* gadolinium copper antimonide GdCuSb2 (space group #129): DFT (r2SCAN) formation energy per atom -0.70 eV/atom
* pyrochlore Dy2Zr2O7: DFT (r2SCAN) formation energy per atom -3.80 eV/atom
* rubidium cadmium bromide RbCdBr3 (space group #62): DFT (r2SCAN) formation energy per atom -1.47 eV/atom; vs measured: formation enthalpy -727 kJ/mol (by solution calorimetry)
* Li2ZnSnS4 (space group Pc): DFT (r2SCAN) formation energy per atom -1.05 eV/atom
* intermetallic BaPd2Bi2 (space group #11): DFT (r2SCAN) formation energy per atom -0.70 eV/atom
* rhodium tantalum oxide RhTaO4 (space group #109): r2SCAN+rVV10 formation energy per atom -2.24 eV/atom
* Sc2H3As3O9 (space group #62): DFT (r2SCAN) formation energy per atom -1.73 eV/atom
* Hg3OCl4 (space group #198): DFT (r2SCAN) formation energy per atom -0.71 eV/atom
* Chevrel-phase Mo3Se4: DFT-PBEsol formation energy per atom -0.55 eV/atom
* rhodium telluride Rh3Te2 (space group #63): DFT (r2SCAN) formation energy per atom -0.28 eV/atom
* TlTiTaO5 (space group Pnma): hybrid DFT (HSE06) formation energy per atom -2.65 eV/atom
* intermetallic MnCo2Ga8 (space group #65): DFT (r2SCAN) formation energy per atom -0.15 eV/atom
* rhombohedral LaWN3: HSE06+D3 formation energy per atom -1.13 eV/atom
* potassium cadmium arsenide K4CdAs2 (space group #166): hybrid DFT (HSE06) formation energy per atom -0.47 eV/atom
* lithium manganese nitride LiMn2N3 (space group #36): DFT (r2SCAN) formation energy per atom -0.43 eV/atom
* NiAs-type TiSb: DFT (r2SCAN) formation energy per atom -0.57 eV/atom; vs measured: formation enthalpy -140.6 kJ/mol (combustion calorimetry)
* praseodymium bismuth titanium oxide PrBi7Ti6O24 (space group #1): DFT (r2SCAN) formation energy per atom -2.46 eV/atom
* rubidium lead bromide RbPbBr3 (space group #62): r2SCAN+rVV10 formation energy per atom -1.46 eV/atom
* Sr23Ni24GaO72 (space group P1): DFT-PBEsol formation energy per atom -1.74 eV/atom
* CrZr7(P2O7)8 (space group #2): PBE0 formation energy per atom -2.71 eV/atom
* AlHf4N3 (space group P63/mmc): r2SCAN+rVV10 formation energy per atom -1.61 eV/atom
* SnSb4Te7 (space group P-3m1): optB86b-vdW formation energy per atom -0.15 eV/atom; vs measured: formation enthalpy -202.4 kJ/mol (298 K, EMF measurements)
* iron scandium selenide Fe2ScSe4 (space group #2): DFT (r2SCAN) formation energy per atom -0.88 eV/atom
* scandium aluminum oxide Sc3AlO6 (space group #148): hybrid DFT (HSE06) formation energy per atom -3.59 eV/atom